First-principles data

* MgZn3O4 in I-42m: HSE06 calculated direct gap E_g^dir 3.10 eV; vs observed: Mg0.25Zn0.75O (alloy, wurtzite, P63mc): band gap = 3.8 eV (film, 300 K, optical absorption)